Relaxed structures from a DFT study of Sr on B's site in BAs (F-43m)

They can include metastable forms and reference structures, such as a clean host or a free molecule. Learned potentials proposed many of the starting structures, and made any amorphous part.

A periodic cell (As27B26Sr, charge -1), relaxed in r2SCAN:
54
Lattice="-7.1767 0 7.1767 0 7.1767 7.1767 -7.1767 7.1767 0" pbc="T T T"
Sr -7.178 7.188 0.905
As -3.587 3.591 3.528
As -5.979 5.981 3.557
As -8.372 8.378 3.561
B -2.396 2.401 4.739
B -4.779 4.782 4.738
B -7.175 7.178 4.765
As -5.999 3.581 5.904
As -8.378 5.976 5.949
As -3.578 6 5.904
As -10.774 8.359 5.904
As -8.352 10.778 5.905
As -5.973 8.38 5.95
B -4.775 2.409 7.013
B -2.401 4.773 7.013
B -7.164 4.781 7.138
B -9.575 7.19 7.137
B -4.776 7.167 7.139
B -7.187 9.576 7.138
As -8.368 3.584 8.32
As -10.772 5.987 8.321
As -5.977 5.98 8.335
As -8.375 8.377 8.335
As -3.579 8.371 8.321
As -10.764 10.769 8.261
As -5.982 10.774 8.317
As -12.583 8.952 8.809
As -8.942 12.585 8.807
B -9.56 4.794 9.524
B -4.787 4.791 9.534
B -7.176 7.179 9.531
B -9.564 9.568 9.532
B -4.79 9.564 9.523
B -7.189 2.464 9.6
B -11.897 7.164 9.597
B -2.454 7.193 9.599
B -7.161 11.896 9.596
As -8.367 5.986 10.73
As -5.983 8.372 10.729
As -10.71 8.363 10.771
As -8.359 10.712 10.769
As -13.168 10.824 10.773
As -10.818 13.172 10.773
B -7.153 4.808 11.936
B -9.55 7.201 11.93
B -4.803 7.157 11.932
B -11.952 9.58 11.944
B -7.197 9.552 11.931
B -9.575 11.953 11.943
As -8.375 8.375 13.081
As -10.764 10.767 13.141
As -13.154 13.164 13.09
B -9.562 9.566 14.279
B -11.964 11.969 14.279

A periodic cell (As27B26Sr, charge +1), relaxed in r2SCAN with forces of up to 0.18 eV/Å left:
54
Lattice="-7.1767 0 7.1767 0 7.1767 7.1767 -7.1767 7.1767 0" pbc="T T T"
Sr -7.178 7.183 0.919
As -3.587 3.591 3.508
As -6.004 6.008 3.518
As -8.347 8.351 3.519
B -2.381 2.387 4.69
B -4.794 4.796 4.689
B -7.176 7.179 4.754
As -5.991 3.627 5.899
As -3.628 5.996 5.896
As -10.723 8.362 5.897
As -5.983 8.373 5.949
As -8.36 10.732 5.899
As -8.368 5.985 5.95
B -4.736 2.437 6.964
B -2.44 4.743 6.965
B -7.162 4.796 7.145
B -9.557 7.19 7.145
B -4.793 7.168 7.145
B -7.189 9.561 7.145
As -8.363 3.596 8.315
As -10.759 5.992 8.316
As -3.591 8.367 8.316
As -5.988 10.762 8.315
As -5.983 5.987 8.35
As -8.367 8.37 8.351
As -10.764 10.768 8.455
As -12.621 8.912 8.636
As -8.905 12.622 8.635
B -9.557 4.797 9.524
B -4.794 9.561 9.524
B -7.137 2.486 9.568
B -4.825 4.828 9.605
B -2.476 7.142 9.569
B -11.875 7.216 9.568
B -7.175 7.179 9.55
B -9.526 9.531 9.605
B -7.213 11.874 9.567
As -8.371 5.984 10.737
As -5.979 8.375 10.736
As -10.712 8.359 10.816
As -8.352 10.714 10.817
As -13.176 10.824 10.819
As -10.816 13.176 10.817
B -9.541 7.176 11.947
B -4.81 7.182 11.948
B -7.178 4.821 11.955
B -7.173 9.539 11.952
B -11.954 9.58 11.963
B -9.575 11.954 11.964
As -8.374 8.371 13.099
As -13.155 13.167 13.103
As -10.765 10.767 13.161
B -9.557 9.56 14.291
B -11.971 11.975 14.291

A periodic cell (As27B26Sr, atomic moments summing to 0.6 μB), relaxed in r2SCAN with forces of up to 0.52 eV/Å left:
54
Lattice="-7.1767 0 7.1767 0 7.1767 7.1767 -7.1767 7.1767 0" pbc="T T T"
Sr -7.189 7.169 0.913
As -3.587 3.591 3.517
As -5.992 5.993 3.54
As -8.361 8.365 3.541
B -2.389 2.395 4.716
B -4.785 4.788 4.715
B -7.176 7.179 4.76
As -5.994 3.601 5.902
As -8.373 5.981 5.949
As -3.601 5.997 5.901
As -10.751 8.362 5.901
As -5.977 8.377 5.949
As -8.358 10.758 5.903
B -4.753 2.426 6.996
B -2.421 4.758 6.995
B -7.161 4.79 7.14
B -9.566 7.193 7.14
B -4.785 7.167 7.14
B -7.189 9.569 7.14
As -8.363 3.591 8.315
As -10.764 5.991 8.317
As -5.979 5.983 8.343
As -8.371 8.375 8.343
As -3.586 8.369 8.317
As -5.986 10.768 8.315
As -10.763 10.769 8.358
As -12.602 8.933 8.728
As -8.921 12.607 8.724
B -9.559 4.795 9.522
B -7.175 7.179 9.539
B -4.791 9.564 9.522
B -7.164 2.473 9.586
B -4.804 4.809 9.57
B -11.887 7.189 9.585
B -2.466 7.17 9.586
B -9.546 9.551 9.569
B -7.186 11.884 9.585
As -8.37 5.984 10.731
As -5.98 8.374 10.731
As -10.712 8.361 10.793
As -8.354 10.713 10.795
As -13.173 10.823 10.795
As -10.816 13.176 10.795
B -7.167 4.813 11.942
B -9.546 7.188 11.936
B -4.805 7.171 11.938
B -7.184 9.546 11.941
B -11.952 9.581 11.952
B -9.575 11.954 11.952
As -8.375 8.372 13.086
As -13.153 13.163 13.089
As -10.764 10.767 13.152
B -9.558 9.562 14.285
B -11.968 11.973 14.285

A periodic cell (As64B63Sr, charge -1), relaxed in r2SCAN with forces of up to 0.16 eV/Å left:
128
Lattice="-9.5689 0 9.5689 0 9.5689 9.5689 -9.5689 9.5689 0" pbc="T T T"
Sr -9.56 9.539 0.855
B -2.468 0.015 2.456
B -0.014 2.466 2.453
B -9.558 7.099 2.459
B -7.102 9.558 2.455
As -3.589 3.59 3.578
As -5.979 5.981 3.579
As -8.369 8.368 3.605
As -10.77 10.77 3.602
B -4.818 0.006 4.814
B -2.4 2.401 4.785
B -9.565 4.749 4.817
B -4.784 4.785 4.777
B -0.004 4.817 4.812
B -11.968 7.171 4.797
B -7.168 7.169 4.786
B -9.569 9.569 4.796
B -4.75 9.566 4.815
B -7.172 11.967 4.794
As -5.981 3.588 5.972
As -8.372 5.976 5.979
As -3.586 5.983 5.972
As -10.77 8.369 5.986
As -5.974 8.374 5.979
As -13.162 10.766 5.978
As -8.368 10.771 5.984
As -10.765 13.163 5.978
B -4.779 2.392 7.167
B -7.178 4.789 7.169
B -2.391 4.781 7.168
B -9.567 7.176 7.175
B -4.788 7.179 7.169
B -11.963 9.572 7.175
B -7.175 9.568 7.175
B -9.571 11.964 7.175
As -8.382 3.587 8.348
As -3.585 8.383 8.349
As -15.55 10.757 8.345
As -10.755 15.552 8.346
As -10.764 5.978 8.37
As -5.979 5.981 8.359
As -13.16 8.374 8.37
As -8.372 8.373 8.369
As -10.766 10.767 8.369
As -5.977 10.765 8.371
As -13.157 13.159 8.359
As -8.373 13.161 8.37
B -7.112 2.456 9.495
B -4.785 4.784 9.527
B -2.454 7.113 9.497
B -9.562 4.783 9.563
B -11.96 7.178 9.565
B -7.176 7.177 9.559
B -14.355 9.577 9.563
B -9.569 9.57 9.566
B -4.782 9.563 9.563
B -11.962 11.963 9.559
B -7.177 11.961 9.565
B -9.576 14.356 9.563
As -10.77 3.589 10.749
As -15.55 8.37 10.748
As -3.588 10.77 10.749
As -15.503 13.204 10.718
As -13.205 15.501 10.719
As -8.37 15.551 10.749
As -13.156 5.983 10.762
As -8.37 5.986 10.758
As -10.765 8.374 10.763
As -5.985 8.371 10.758
As -13.153 10.768 10.759
As -8.372 10.767 10.763
As -10.768 13.154 10.759
As -5.981 13.157 10.762
As -17.378 11.332 11.26
As -11.343 17.366 11.275
B -11.956 4.787 11.955
B -7.173 4.797 11.95
B -14.352 7.182 11.955
B -9.568 7.178 11.956
B -4.799 7.172 11.951
B -11.961 9.571 11.956
B -7.177 9.569 11.956
B -14.341 11.966 11.952
B -9.57 11.962 11.957
B -4.786 11.957 11.955
B -11.967 14.339 11.953
B -7.181 14.353 11.956
As -15.553 15.552 13.15
As -10.763 5.985 13.157
As -13.154 8.376 13.158
As -8.373 8.374 13.153
As -15.488 10.754 13.21
As -10.765 10.766 13.154
As -5.984 10.765 13.158
As -17.955 13.218 13.207
As -13.154 13.153 13.152
As -8.375 13.155 13.158
As -10.754 15.485 13.213
As -13.221 17.954 13.211
B -11.957 7.182 14.345
B -7.177 7.177 14.35
B -9.569 9.57 14.346
B -7.181 11.959 14.345
B -14.353 14.353 14.347
B -11.961 11.961 14.353
As -10.762 8.377 15.545
As -8.376 10.764 15.545
As -17.943 15.552 15.544
As -15.552 17.944 15.545
As -13.151 10.762 15.55
As -15.547 13.16 15.554
As -10.761 13.151 15.551
As -13.16 15.546 15.555
B -9.548 7.163 16.712
B -7.163 9.55 16.712
B -11.967 9.591 16.722
B -14.348 11.963 16.745
B -9.59 11.968 16.722
B -11.963 14.349 16.746
B -16.744 14.358 16.745
B -14.357 16.744 16.746
As -17.89 17.892 17.847
As -10.805 10.807 17.873
As -13.169 13.169 17.947
As -15.537 15.538 17.947
B -11.977 11.977 19.097
B -14.353 14.354 19.133
B -16.731 16.731 19.095

A periodic cell (As64B63Sr, charge +1), relaxed in r2SCAN with forces of up to 0.12 eV/Å left:
128
Lattice="-9.5689 0 9.5689 0 9.5689 9.5689 -9.5689 9.5689 0" pbc="T T T"
B -4.784 4.784 0.006
Sr -9.57 9.588 0.859
As -3.589 3.588 3.577
As -5.981 5.98 3.577
As -8.386 8.386 3.599
As -10.751 10.751 3.601
B -4.812 0.009 4.814
B -2.395 2.395 4.774
B -9.559 4.758 4.814
B -4.785 4.784 4.776
B -0.011 4.815 4.817
B -11.971 7.167 4.82
B -7.174 7.174 4.772
B -9.568 9.568 4.808
B -4.756 9.558 4.817
B -7.166 11.972 4.821
As -5.98 3.589 5.97
As -8.374 5.986 5.977
As -3.59 5.979 5.97
As -10.767 8.37 5.999
As -5.986 8.374 5.977
As -13.152 10.763 5.977
As -8.37 10.768 5.998
As -10.763 13.152 5.978
B -4.775 2.395 7.161
B -11.959 4.778 7.195
B -7.173 4.794 7.161
B -2.396 4.774 7.161
B -14.36 7.179 7.194
B -9.565 7.175 7.183
B -4.794 7.172 7.161
B -11.962 9.572 7.184
B -7.175 9.566 7.183
B -9.572 11.962 7.184
B -4.778 11.959 7.195
B -7.179 14.36 7.195
As -15.529 10.76 8.35
As -8.377 3.609 8.351
As -10.763 5.984 8.38
As -5.988 5.987 8.361
As -13.156 8.375 8.38
As -8.373 8.373 8.377
As -3.61 8.376 8.351
As -10.764 10.765 8.377
As -5.984 10.764 8.381
As -13.151 13.15 8.361
As -8.375 13.155 8.38
As -10.761 15.528 8.351
B -7.079 2.488 9.486
B -4.785 4.785 9.521
B -2.492 7.076 9.486
B -9.558 4.791 9.57
B -11.958 7.18 9.576
B -7.178 7.176 9.57
B -14.347 9.58 9.571
B -9.569 9.569 9.574
B -4.792 9.558 9.57
B -11.961 11.96 9.57
B -7.18 11.958 9.576
B -9.58 14.347 9.571
As -10.756 3.594 10.755
As -13.155 5.982 10.766
As -8.372 5.988 10.77
As -15.543 8.38 10.755
As -10.764 8.374 10.771
As -5.989 8.371 10.769
As -13.149 10.767 10.77
As -8.374 10.764 10.771
As -3.594 10.756 10.754
As -10.766 13.149 10.77
As -15.482 13.225 10.769
As -5.982 13.155 10.766
As -13.226 15.481 10.771
As -8.381 15.543 10.755
As -11.282 17.423 11.139
As -17.411 11.293 11.155
B -11.954 4.785 11.963
B -7.17 4.811 11.975
B -14.351 7.183 11.963
B -9.568 7.18 11.967
B -4.811 7.17 11.974
B -16.665 9.595 12.018
B -11.958 9.57 11.967
B -7.18 9.567 11.967
B -19.109 12.041 12.02
B -14.327 11.968 11.974
B -9.57 11.958 11.967
B -4.786 11.953 11.962
B -11.968 14.327 11.974
B -7.184 14.351 11.963
B -9.596 16.669 12.014
B -12.038 19.109 12.016
As -10.764 5.985 13.161
As -13.153 8.374 13.162
As -8.375 8.375 13.165
As -15.482 10.78 13.235
As -10.763 10.763 13.165
As -5.986 10.764 13.161
As -17.929 13.226 13.237
As -13.15 13.15 13.184
As -8.374 13.153 13.161
As -10.78 15.485 13.232
As -15.558 15.557 13.183
As -13.223 17.927 13.233
B -11.959 7.178 14.352
B -7.185 7.185 14.369
B -9.569 9.569 14.357
B -11.953 11.953 14.37
B -7.179 11.959 14.351
B -14.354 14.354 14.37
As -10.765 8.372 15.549
As -8.372 10.765 15.548
As -13.159 10.762 15.559
As -15.542 13.165 15.581
As -10.762 13.16 15.558
As -17.945 15.549 15.56
As -13.165 15.542 15.581
As -15.548 17.945 15.559
B -9.563 7.165 16.726
B -11.974 9.573 16.723
B -7.166 9.562 16.724
B -9.573 11.973 16.722
As -10.819 10.818 17.847
As -17.894 17.894 17.856
As -13.166 13.166 17.963
As -15.541 15.541 17.964
B -11.966 11.966 19.114
B -16.74 16.74 19.115

A periodic cell (As64B63Sr, atomic moments summing to 0.6 μB), relaxed in r2SCAN with forces of up to 0.17 eV/Å left:
128
Lattice="-9.5689 0 9.5689 0 9.5689 9.5689 -9.5689 9.5689 0" pbc="T T T"
B -4.786 4.786 0
Sr -9.553 9.557 0.852
As -3.589 3.589 3.576
As -5.982 5.981 3.576
As -8.379 8.377 3.598
As -10.761 10.76 3.599
B -4.816 0.006 4.813
B -2.399 2.397 4.777
B -9.564 4.752 4.816
B -4.785 4.786 4.774
B -0.007 4.815 4.812
B -11.97 7.17 4.809
B -7.174 7.172 4.777
B -9.569 9.568 4.799
B -4.753 9.562 4.816
B -7.171 11.969 4.807
As -5.981 3.589 5.969
As -8.373 5.981 5.978
As -3.589 5.982 5.969
As -10.767 8.371 5.992
As -5.983 8.373 5.977
As -13.158 10.764 5.978
As -8.372 10.767 5.991
As -10.765 13.156 5.976
B -4.778 2.395 7.164
B -11.961 4.78 7.185
B -7.176 4.791 7.164
B -2.393 4.779 7.162
B -14.358 7.178 7.184
B -9.567 7.175 7.179
B -4.792 7.177 7.163
B -11.963 9.572 7.179
B -7.175 9.568 7.179
B -9.571 11.964 7.179
B -4.779 11.961 7.186
B -7.178 14.358 7.185
As -8.38 3.596 8.348
As -3.596 8.378 8.348
As -15.539 10.757 8.348
As -10.758 15.541 8.348
As -10.764 5.98 8.376
As -5.984 5.985 8.358
As -13.156 8.373 8.375
As -8.373 8.373 8.371
As -10.765 10.765 8.372
As -5.979 10.763 8.376
As -13.152 13.155 8.359
As -8.374 13.157 8.376
B -7.092 2.476 9.488
B -4.784 4.786 9.522
B -2.475 7.093 9.491
B -9.56 4.786 9.566
B -11.959 7.178 9.571
B -7.176 7.178 9.563
B -14.35 9.577 9.565
B -9.569 9.569 9.569
B -4.784 9.56 9.565
B -11.961 11.962 9.564
B -7.178 11.96 9.57
B -9.578 14.353 9.566
As -15.548 8.376 10.75
As -15.49 13.217 10.738
As -13.217 15.491 10.741
As -10.763 3.591 10.75
As -13.156 5.982 10.764
As -8.372 5.988 10.761
As -10.765 8.373 10.766
As -5.986 8.373 10.761
As -13.151 10.767 10.762
As -8.373 10.765 10.766
As -3.589 10.764 10.751
As -10.765 13.152 10.762
As -5.982 13.156 10.764
As -8.376 15.549 10.751
As -17.402 11.308 11.198
As -11.312 17.399 11.204
B -9.562 2.471 12.021
B -11.955 4.786 11.958
B -7.172 4.805 11.959
B -14.354 7.184 11.957
B -9.567 7.18 11.96
B -4.806 7.171 11.96
B -16.664 9.58 12.023
B -11.959 9.571 11.96
B -7.179 9.568 11.96
B -2.472 9.562 12.022
B -14.335 11.968 11.96
B -9.57 11.96 11.96
B -4.785 11.955 11.958
B -11.968 14.334 11.96
B -7.184 14.353 11.958
B -9.581 16.663 12.024
As -10.764 5.986 13.157
As -13.153 8.374 13.157
As -8.373 8.374 13.159
As -15.483 10.768 13.223
As -10.764 10.764 13.158
As -5.985 10.764 13.158
As -17.941 13.222 13.22
As -13.155 13.153 13.165
As -8.374 13.153 13.158
As -10.77 15.483 13.224
As -15.553 15.552 13.165
As -13.223 17.939 13.222
B -11.958 7.181 14.348
B -7.181 11.958 14.349
B -7.179 7.179 14.356
B -9.569 9.57 14.351
B -11.959 11.958 14.356
B -14.354 14.353 14.359
As -10.763 8.375 15.546
As -8.374 10.763 15.548
As -17.942 15.549 15.55
As -13.153 10.764 15.554
As -15.545 13.161 15.566
As -10.764 13.152 15.554
As -13.162 15.544 15.567
As -15.551 17.943 15.552
B -9.556 7.161 16.714
B -11.971 9.583 16.721
B -7.162 9.556 16.717
B -9.585 11.97 16.723
As -17.891 17.889 17.845
As -10.811 10.809 17.866
As -13.168 13.169 17.955
As -15.539 15.54 17.953
B -11.973 11.974 19.103
B -16.736 16.736 19.102

A periodic cell (As27B26Sr, charge +1), relaxed in r2SCAN with forces of up to 0.19 eV/Å left:
54
Lattice="-7.1767 0 7.1767 0 7.1767 7.1767 -7.1767 7.1767 0" pbc="T T T"
B -2.383 4.69 2.39
B -4.73 6.986 2.431
B -7.169 9.54 2.455
As -3.594 3.516 3.591
As -5.981 5.925 3.617
As -8.38 8.318 3.593
B -4.787 4.705 4.795
B -2.41 6.965 4.756
B -7.166 7.152 4.794
B -9.574 9.518 4.803
B -4.815 9.59 4.824
B -7.187 11.901 4.789
As -6.003 3.549 6.001
As -3.611 5.901 5.996
As -8.372 5.961 5.978
As -10.772 8.314 5.996
As -5.987 8.355 5.984
As -8.382 10.731 5.982
Sr -7.052 0.884 7.039
B -7.181 4.764 7.181
B -9.56 7.145 7.194
B -4.788 7.15 7.168
B -11.879 9.581 7.229
B -7.178 9.55 7.182
B -2.472 9.567 7.161
B -4.803 11.938 7.188
B -9.532 11.955 7.187
As -8.347 3.52 8.347
As -8.387 13.174 8.349
As -10.724 5.908 8.364
As -5.983 5.962 8.367
As -3.601 8.337 8.372
As -8.37 8.356 8.368
As -10.707 10.823 8.365
As -5.988 10.753 8.372
As -12.644 8.635 8.916
B -9.524 9.605 9.54
B -7.171 12 9.52
B -7.193 7.143 9.564
B -4.806 9.536 9.567
B -11.96 11.963 9.578
B -9.581 14.311 9.573
As -8.358 5.891 10.725
As -8.351 10.852 10.688
As -6.002 8.331 10.76
As -10.721 8.451 10.801
As -13.171 10.784 10.785
As -10.775 13.169 10.764
B -7.24 9.605 11.848
B -9.578 11.967 11.956
B -11.982 14.287 11.971
As -8.941 8.705 12.605
As -13.135 13.018 13.095
As -10.802 10.81 13.179

A periodic cell (As27B26Sr, charge +1), relaxed in HSE06:
54
Lattice="-7.1767 0 7.1767 0 7.1767 7.1767 -7.1767 7.1767 0" pbc="T T T"
Sr -7.177 7.182 0.94
As -3.587 3.591 3.509
As -6.006 6.008 3.52
As -8.346 8.35 3.52
B -2.381 2.386 4.692
B -4.794 4.795 4.692
B -7.175 7.179 4.756
As -5.992 3.628 5.899
As -8.369 5.984 5.945
As -3.629 5.997 5.896
As -10.722 8.361 5.896
As -5.982 8.374 5.945
As -8.36 10.731 5.899
B -4.734 2.439 6.968
B -2.442 4.742 6.968
B -7.164 4.798 7.145
B -9.557 7.188 7.144
B -4.794 7.17 7.144
B -7.187 9.561 7.145
As -8.363 3.597 8.312
As -10.76 5.991 8.314
As -5.985 5.99 8.345
As -8.366 8.369 8.345
As -3.591 8.367 8.313
As -5.988 10.762 8.312
As -10.764 10.768 8.464
As -12.614 8.921 8.642
As -8.913 12.614 8.641
B -9.559 4.795 9.523
B -7.176 7.179 9.549
B -4.792 9.563 9.523
B -7.136 2.487 9.568
B -4.826 4.831 9.605
B -2.476 7.142 9.568
B -11.875 7.216 9.568
B -9.525 9.528 9.605
B -7.215 11.872 9.567
As -8.372 5.983 10.731
As -5.979 8.376 10.731
As -10.713 8.358 10.814
As -8.352 10.712 10.816
As -13.175 10.824 10.817
As -10.815 13.177 10.815
B -9.541 7.175 11.947
B -4.811 7.183 11.948
B -7.18 4.82 11.954
B -7.171 9.538 11.953
B -11.951 9.582 11.962
B -9.576 11.953 11.961
As -8.372 8.369 13.099
As -13.156 13.167 13.101
As -10.763 10.768 13.164
B -9.556 9.559 14.29
B -11.971 11.975 14.29

A periodic cell (As27B26Sr, net moment 1 μB), relaxed in HSE06:
54
Lattice="-7.1767 0 7.1767 0 7.1767 7.1767 -7.1767 7.1767 0" pbc="T T T"
Sr -7.177 7.18 0.919
As -3.587 3.591 3.521
As -5.992 5.995 3.542
As -8.359 8.364 3.542
B -2.388 2.394 4.72
B -4.786 4.788 4.72
B -7.175 7.179 4.762
As -5.997 3.602 5.904
As -8.374 5.98 5.945
As -3.601 5.999 5.902
As -10.75 8.359 5.902
As -5.977 8.379 5.945
As -8.354 10.756 5.904
B -4.755 2.423 6.998
B -2.419 4.759 6.998
B -7.166 4.789 7.141
B -9.567 7.188 7.141
B -4.784 7.171 7.141
B -7.185 9.57 7.141
As -8.366 3.589 8.317
As -10.767 5.989 8.318
As -5.98 5.985 8.335
As -8.371 8.374 8.335
As -3.584 8.369 8.318
As -10.764 10.768 8.35
As -5.986 10.769 8.317
As -12.599 8.936 8.734
As -8.928 12.599 8.734
B -9.561 4.794 9.524
B -7.176 7.18 9.535
B -4.79 9.565 9.524
B -7.163 2.474 9.587
B -4.804 4.808 9.563
B -11.887 7.19 9.587
B -2.464 7.168 9.587
B -9.547 9.55 9.563
B -7.188 11.885 9.587
As -8.369 5.986 10.727
As -5.982 8.373 10.727
As -10.709 8.361 10.792
As -8.356 10.71 10.793
As -13.171 10.826 10.793
As -10.819 13.175 10.792
B -7.167 4.814 11.942
B -9.545 7.187 11.937
B -4.806 7.171 11.938
B -7.184 9.545 11.942
B -11.952 9.581 11.949
B -9.575 11.954 11.949
As -8.376 8.372 13.089
As -10.764 10.768 13.149
As -13.153 13.163 13.089
B -9.559 9.563 14.284
B -11.969 11.972 14.284

A periodic cell (As27B26Sr, charge -1), relaxed in HSE06 with forces of up to 0.18 eV/Å left:
54
Lattice="-7.1767 0 7.1767 0 7.1767 7.1767 -7.1767 7.1767 0" pbc="T T T"
Sr -7.183 7.182 0.918
As -3.587 3.591 3.53
As -5.979 5.982 3.558
As -8.372 8.377 3.559
B -2.395 2.4 4.741
B -4.78 4.782 4.741
B -7.176 7.179 4.765
As -6 3.582 5.908
As -8.379 5.976 5.944
As -3.58 6.001 5.906
As -10.772 8.357 5.907
As -5.971 8.383 5.943
As -8.352 10.776 5.907
B -4.774 2.409 7.02
B -2.402 4.772 7.019
B -7.167 4.784 7.138
B -9.573 7.188 7.139
B -4.778 7.171 7.137
B -7.183 9.575 7.137
As -8.366 3.584 8.319
As -10.772 5.988 8.32
As -5.974 5.979 8.331
As -8.375 8.38 8.331
As -3.58 8.37 8.321
As -10.763 10.768 8.255
As -5.984 10.774 8.319
As -12.575 8.96 8.822
As -8.95 12.577 8.819
B -9.562 4.792 9.523
B -4.785 4.79 9.531
B -7.175 7.179 9.524
B -9.565 9.569 9.531
B -4.789 9.565 9.523
B -7.187 2.463 9.6
B -11.898 7.166 9.598
B -2.455 7.192 9.599
B -7.163 11.897 9.599
As -8.366 5.988 10.724
As -5.985 8.371 10.724
As -10.709 8.361 10.77
As -8.356 10.71 10.771
As -13.17 10.826 10.771
As -10.819 13.174 10.771
B -7.156 4.808 11.934
B -9.549 7.198 11.93
B -4.802 7.16 11.931
B -11.951 9.582 11.939
B -7.195 9.551 11.934
B -9.575 11.954 11.938
As -8.378 8.376 13.081
As -10.763 10.768 13.138
As -13.15 13.158 13.082
B -9.563 9.566 14.28
B -11.964 11.967 14.28

A periodic cell (As27B26Sr, charge +1), relaxed in DD-RSH-CAM:
54
Lattice="-7.1767 0 7.1767 0 7.1767 7.1767 -7.1767 7.1767 0" pbc="T T T"
Sr -7.177 7.182 0.946
As -3.587 3.591 3.509
As -6.006 6.009 3.52
As -8.345 8.35 3.521
B -2.38 2.386 4.692
B -4.794 4.795 4.691
B -7.175 7.179 4.757
As -5.992 3.629 5.898
As -8.369 5.984 5.944
As -3.63 5.998 5.895
As -10.721 8.36 5.895
As -5.981 8.375 5.945
As -8.359 10.73 5.898
B -4.734 2.439 6.966
B -2.442 4.742 6.966
B -7.164 4.798 7.145
B -9.558 7.188 7.145
B -4.794 7.171 7.145
B -7.187 9.561 7.145
As -8.364 3.596 8.312
As -10.761 5.99 8.313
As -5.985 5.99 8.344
As -8.366 8.368 8.344
As -3.59 8.368 8.313
As -5.987 10.763 8.312
As -10.764 10.768 8.462
As -12.612 8.923 8.646
As -8.915 12.612 8.645
B -9.56 4.795 9.522
B -7.176 7.179 9.549
B -4.791 9.564 9.522
B -7.139 2.485 9.569
B -4.827 4.831 9.605
B -2.474 7.144 9.569
B -11.877 7.214 9.568
B -9.524 9.527 9.605
B -7.212 11.874 9.568
As -8.373 5.982 10.729
As -5.978 8.376 10.729
As -10.713 8.358 10.814
As -8.352 10.712 10.816
As -13.175 10.823 10.817
As -10.815 13.178 10.814
B -9.539 7.174 11.947
B -4.812 7.184 11.948
B -7.181 4.822 11.954
B -7.17 9.537 11.954
B -11.951 9.582 11.962
B -9.576 11.953 11.961
As -8.367 8.363 13.102
As -13.161 13.172 13.103
As -10.763 10.768 13.164
B -9.554 9.557 14.289
B -11.973 11.977 14.289

A periodic cell (As27B26Sr, net moment 1 μB), relaxed in DD-RSH-CAM with forces of up to 0.12 eV/Å left:
54
Lattice="-7.1767 0 7.1767 0 7.1767 7.1767 -7.1767 7.1767 0" pbc="T T T"
Sr -7.178 7.179 0.929
As -3.587 3.591 3.52
As -5.993 5.995 3.542
As -8.358 8.363 3.543
B -2.388 2.394 4.719
B -4.786 4.788 4.719
B -7.175 7.179 4.764
As -5.997 3.603 5.903
As -8.375 5.98 5.946
As -3.602 6 5.901
As -10.749 8.359 5.901
As -5.976 8.379 5.946
As -8.354 10.756 5.903
B -4.755 2.423 6.995
B -2.419 4.759 6.995
B -7.166 4.789 7.141
B -9.567 7.188 7.141
B -4.784 7.17 7.141
B -7.185 9.57 7.141
As -8.365 3.588 8.315
As -10.768 5.989 8.317
As -5.98 5.985 8.336
As -8.371 8.374 8.336
As -3.583 8.369 8.317
As -5.986 10.77 8.315
As -10.764 10.768 8.352
As -12.596 8.939 8.736
As -8.931 12.596 8.736
B -9.562 4.793 9.523
B -7.176 7.18 9.535
B -4.79 9.565 9.523
B -7.165 2.472 9.587
B -4.804 4.809 9.564
B -11.889 7.189 9.587
B -2.462 7.17 9.587
B -9.546 9.55 9.564
B -7.186 11.887 9.587
As -8.37 5.985 10.725
As -5.981 8.374 10.726
As -10.71 8.361 10.791
As -8.356 10.711 10.792
As -13.171 10.825 10.792
As -10.818 13.174 10.791
B -7.167 4.814 11.942
B -9.545 7.187 11.937
B -4.807 7.172 11.937
B -7.184 9.544 11.942
B -11.952 9.581 11.95
B -9.575 11.954 11.95
As -8.37 8.367 13.091
As -10.764 10.768 13.15
As -13.158 13.168 13.092
B -9.557 9.561 14.283
B -11.97 11.974 14.283

A periodic cell (As27B26Sr, charge -1), relaxed in DD-RSH-CAM with forces of up to 0.22 eV/Å left:
54
Lattice="-7.1767 0 7.1767 0 7.1767 7.1767 -7.1767 7.1767 0" pbc="T T T"
Sr -7.183 7.182 0.932
As -3.587 3.591 3.529
As -5.981 5.983 3.559
As -8.371 8.376 3.559
B -2.396 2.4 4.74
B -4.78 4.782 4.74
B -7.176 7.179 4.767
As -6.001 3.583 5.906
As -8.38 5.976 5.944
As -3.58 6.001 5.905
As -10.771 8.357 5.906
As -5.971 8.383 5.943
As -8.351 10.775 5.906
B -4.774 2.41 7.017
B -2.402 4.771 7.016
B -7.166 4.784 7.138
B -9.572 7.189 7.139
B -4.778 7.17 7.138
B -7.184 9.575 7.138
As -8.366 3.583 8.317
As -10.773 5.988 8.319
As -5.974 5.979 8.332
As -8.375 8.38 8.332
As -3.578 8.37 8.319
As -10.763 10.768 8.261
As -5.985 10.775 8.318
As -12.572 8.964 8.822
As -8.953 12.574 8.819
B -9.562 4.792 9.522
B -4.786 4.79 9.533
B -7.175 7.179 9.524
B -9.564 9.569 9.533
B -4.789 9.566 9.522
B -7.189 2.461 9.599
B -11.9 7.165 9.597
B -2.453 7.193 9.598
B -7.162 11.898 9.598
As -8.367 5.987 10.722
As -5.984 8.371 10.723
As -10.71 8.362 10.769
As -8.357 10.711 10.769
As -13.169 10.824 10.77
As -10.818 13.173 10.77
B -7.156 4.807 11.933
B -9.549 7.199 11.929
B -4.802 7.16 11.93
B -11.95 9.582 11.94
B -7.195 9.551 11.933
B -9.575 11.954 11.939
As -8.372 8.371 13.082
As -10.763 10.768 13.14
As -13.156 13.164 13.084
B -9.561 9.564 14.279
B -11.966 11.969 14.279
